Calculations on HgZn2S3 (space group P3m1) with Stillinger-Weber (force field) yield a volume of 21.5 A^3/atom.

With PBE+D3(BJ), we obtain for zinc-blende BP (space group F-43m) a volume of 11.7 A^3/atom. Measurements on it find a volume of 11.77 Å³/atom (diffraction).

Calculations on L12 ZrIr3 (space group Pm-3m) (+3% biaxial strain in the (001) plane) with PBEsol yield a volume of 15.7 A^3/atom. Experimentally, unstrained ZrIr3 (Pm-3m) has a volume of 15.33 Å³/atom (diffraction).

Calculations on YGaN$_2$ (space group P3m1) (-2% biaxial strain in the (0001) plane) with SevenNet-l3i5 (machine-learned potential) yield a volume of 14.9 A^3/atom.

Calculations on dibarium nitride (space group R$\bar{3}$m) with PBEsol yield a volume of 33.2 A^3/atom. When Ba2N (R-3m) is measured, the volume is 35.03 Å³/atom (293 K, diffraction).

With PET-OMAD-S (machine-learned potential), we obtain for fluorite-type SnO2 (space group Fm-3m) a volume of 11.0 A^3/atom. Measurements on SnO2 (P42/mnm) find a volume of 11.91 Å³/atom (diffraction).

Calculations on NaCl-type yttrium monoselenide with PBE yield a volume of 24.0 A^3/atom. Experiment gives YSe (Fm-3m) a volume of 23.76 Å³/atom (diffraction).

With PET-OMat-S (machine-learned potential), we obtain for antifluorite rubidium selenide (at 0.5 GPa) a volume of 43.2 A^3/atom. Measurements on Rb2Se (Fm-3m) at ambient pressure find a volume of 42.97 Å³/atom (diffraction).